Simulation summary

* Ir2CoAl (space group P3m1): DFT-PBEsol longitudinal speed of sound in a polycrystal 5.425 km/s, transverse speed of sound in a polycrystal 3.025 km/s, elastic Debye temperature 425.4 K
* Ta3NbNi4Si4 (space group Pm): DFT-PBEsol longitudinal speed of sound in a polycrystal 6.010 km/s, transverse speed of sound in a polycrystal 3.184 km/s, elastic Debye temperature 448.6 K
* Ga4IrFeY2 (space group Amm2, no. 38): DFT-PBEsol (remark: not the ground state) longitudinal speed of sound in a polycrystal 4.432 km/s, transverse speed of sound in a polycrystal 2.269 km/s, elastic Debye temperature 291.8 K
* Ca4Ru2CoIrSn8 (space group Cm): DFT-PBEsol longitudinal speed of sound in a polycrystal 4.217 km/s, transverse speed of sound in a polycrystal 2.332 km/s, elastic Debye temperature 278.3 K
* Ag2CoNb4 (space group Cmmm, no. 65): DFT-HSE06 longitudinal speed of sound in a polycrystal 5.578 km/s, transverse speed of sound in a polycrystal 2.988 km/s, elastic Debye temperature 390.6 K
* Mg3CdTe4 (space group Pm-3m): PBEsol+SOC longitudinal speed of sound in a polycrystal 3.989 km/s, transverse speed of sound in a polycrystal 2.221 km/s, elastic Debye temperature 248.0 K
* TiNb2Mo (space group Fm-3m): PET-OMAD-S (machine-learned potential) longitudinal speed of sound in a polycrystal 4.931 km/s, transverse speed of sound in a polycrystal 1.972 km/s, elastic Debye temperature 261.6 K [measured: TiNb2Mo (alloy, Im-3m): Debye temperature = 322 K (calorimetric, T^3 term of low-temperature heat capacity)]
* CuAuB2S4 (space group P1): DFT-PBEsol longitudinal speed of sound in a polycrystal 4.784 km/s, transverse speed of sound in a polycrystal 2.685 km/s, elastic Debye temperature 351.0 K
* In3MgCa2Sr2 (space group R3m, no. 160): DFT-PBEsol longitudinal speed of sound in a polycrystal 3.696 km/s, transverse speed of sound in a polycrystal 2.156 km/s, elastic Debye temperature 228.9 K
* AlPtW4MoTi (space group Pm, no. 6): DFT-PBEsol longitudinal speed of sound in a polycrystal 5.251 km/s, transverse speed of sound in a polycrystal 2.745 km/s, elastic Debye temperature 368.3 K
* Pb2NaRbSbAs (space group Cm, no. 8): DFT-r2SCAN longitudinal speed of sound in a polycrystal 2.584 km/s, transverse speed of sound in a polycrystal 1.454 km/s, elastic Debye temperature 148.1 K
* spinel zinc aluminum selenide: DFT-PBEsol longitudinal speed of sound in a polycrystal 4.995 km/s, transverse speed of sound in a polycrystal 2.713 km/s, elastic Debye temperature 326.6 K
* Ni6Pd2Fe (space group C2/m, no. 12): DFT-PBEsol longitudinal speed of sound in a polycrystal 5.840 km/s, transverse speed of sound in a polycrystal 3.052 km/s, elastic Debye temperature 450.2 K
* cubic antiperovskite SnBa3O: MACE-MPA-0 (machine-learned potential) longitudinal speed of sound in a polycrystal 3.641 km/s, transverse speed of sound in a polycrystal 2.100 km/s, elastic Debye temperature 216.1 K
* Hf6MnVN2 (space group Amm2): DFT-r2SCAN longitudinal speed of sound in a polycrystal 4.707 km/s, transverse speed of sound in a polycrystal 2.732 km/s, elastic Debye temperature 353.9 K
* MgRhPdZn (space group F-43m): PET-OMAD-S (machine-learned potential) longitudinal speed of sound in a polycrystal 5.030 km/s, transverse speed of sound in a polycrystal 2.682 km/s, elastic Debye temperature 369.8 K
* SnRu4La4GeSi2 (space group I4mm, no. 107): DFT-HSE06 longitudinal speed of sound in a polycrystal 4.119 km/s, transverse speed of sound in a polycrystal 2.352 km/s, elastic Debye temperature 275.5 K
* W3VNb4 (space group Cmmm, no. 65): DFT-PBEsol longitudinal speed of sound in a polycrystal 4.964 km/s, transverse speed of sound in a polycrystal 2.161 km/s, elastic Debye temperature 287.5 K
* TiFe2Si (space group Fm-3m): DFT-r2SCAN longitudinal speed of sound in a polycrystal 8.320 km/s, transverse speed of sound in a polycrystal 4.973 km/s, elastic Debye temperature 731.5 K
* Pd4Pt2AlIn (space group I4/mmm): DFT-PBEsol longitudinal speed of sound in a polycrystal 4.652 km/s, transverse speed of sound in a polycrystal 2.195 km/s, elastic Debye temperature 297.8 K
* In2Ga2Al2PN5 (space group C2): PET-OMat-S (machine-learned potential) longitudinal speed of sound in a polycrystal 6.621 km/s, transverse speed of sound in a polycrystal 3.697 km/s, elastic Debye temperature 508.4 K
* CoNiInSb (space group Pmma): DFT-r2SCAN longitudinal speed of sound in a polycrystal 4.599 km/s, transverse speed of sound in a polycrystal 2.429 km/s, elastic Debye temperature 313.1 K
* GaIn6AsP2Sb4 (space group Cm, no. 8): PET-MAD-S 1.6+D3(BJ) (machine-learned potential) longitudinal speed of sound in a polycrystal 3.911 km/s, transverse speed of sound in a polycrystal 2.120 km/s, elastic Debye temperature 227.6 K
* InGa2Al2P3Sb2 (space group C2): SevenNet-0+D3(BJ) (machine-learned potential) longitudinal speed of sound in a polycrystal 4.545 km/s, transverse speed of sound in a polycrystal 2.174 km/s, elastic Debye temperature 251.6 K
* rock salt burnt lime: DFT-PBEsol longitudinal speed of sound in a polycrystal 8.046 km/s, transverse speed of sound in a polycrystal 4.830 km/s, elastic Debye temperature 667.4 K [measured: longitudinal speed of sound = 8.211 km/s (rock salt, single crystal, 298 K, Hill average from single-crystal constants, ultrasonic pulse), transverse speed of sound = 4.739 km/s (rock salt, 273 K, Hill average of single-crystal constants, ultrasonic pulse), Debye temperature = 673 K (298 K, from elastic constants, sound velocities)]
* Pt3Co2La (space group Cmmm, no. 65): DFT-PBEsol longitudinal speed of sound in a polycrystal 4.350 km/s, transverse speed of sound in a polycrystal 2.229 km/s, elastic Debye temperature 291.0 K
* HgMnTe2 (space group R-3m, no. 166): DFT-PBEsol longitudinal speed of sound in a polycrystal 2.522 km/s, transverse speed of sound in a polycrystal 1.241 km/s, elastic Debye temperature 142.6 K
* InAl4P2Sb3 (space group Imm2, no. 44): PET-OMat-S (machine-learned potential) longitudinal speed of sound in a polycrystal 4.941 km/s, transverse speed of sound in a polycrystal 2.787 km/s, elastic Debye temperature 307.1 K
* SnFeNbLi (space group F-43m, no. 216): SevenNet-l3i5+D3(BJ) (machine-learned potential) longitudinal speed of sound in a polycrystal 5.388 km/s, transverse speed of sound in a polycrystal 1.755 km/s, elastic Debye temperature 242.3 K
* CoNb3C4 (space group Pm-3m, no. 221): DFT-r2SCAN longitudinal speed of sound in a polycrystal 8.489 km/s, transverse speed of sound in a polycrystal 4.943 km/s, elastic Debye temperature 739.0 K
* Ga3AlIrCo3 (space group Pmmm, no. 47): DFT-PBEsol longitudinal speed of sound in a polycrystal 5.600 km/s, transverse speed of sound in a polycrystal 2.887 km/s, elastic Debye temperature 419.5 K
* Zr3ScS (space group Pm-3m, no. 221): MACE-MPA-0 (machine-learned potential) longitudinal speed of sound in a polycrystal 5.512 km/s, transverse speed of sound in a polycrystal 2.826 km/s, elastic Debye temperature 329.0 K